Crystal & Space group & System & Method & Remark & Highest zone-center phonon frequency [cm⁻¹] & experimental value \\
\hline
Co2NiIn & I4/mmm & - & SevenNet-0 (machine-learned potential) & without LO-TO splitting & 220 & - \\
hexagonal close-packed tin & - & - & PBE & without LO-TO splitting & 90 & Sn (beta-Sn, body-centred tetragonal, I41/amd): highest zone-centre phonon 125.1 cm⁻¹ (300 K, Raman scattering) \\
InGaPAs & P-4m2 & +1.5% biaxial strain in the (001) plane & LDA & without LO-TO splitting & 340 & - \\
hcp magnesium & P6_3/mmc & -3.6% biaxial strain parallel to (11-20) & MACE-MPA-0 (machine-learned potential) & without LO-TO splitting & 251 & unstrained Mg (hcp, P63/mmc): highest zone-centre phonon 7.23 THz (290 K, Γ3+ mode, from force-constant fit to measured phonon data) \\
tetragonal Al6TiW & P4/mmm & - & EAM (force field) & doubtful: it relaxed to a cell whose proportions differ from the given one's by over 8%; without LO-TO splitting & 286 & - \\
indium arsenide & - & uniaxial strain ε = +0.75% along [111] & LDA & without LO-TO splitting & 214 & unstrained InAs (F-43m): highest zone-centre phonon 216.3 cm⁻¹ (Raman line scan) \\
cubic CdCu & Pm-3m & +1.5% biaxial strain parallel to (001) & r2SCAN & without LO-TO splitting & 163 & - \\
orthorhombic BaCaO6Sn2 & Amm2 & - & rigid-ion Morse (force field) & without LO-TO splitting & 786 & - \\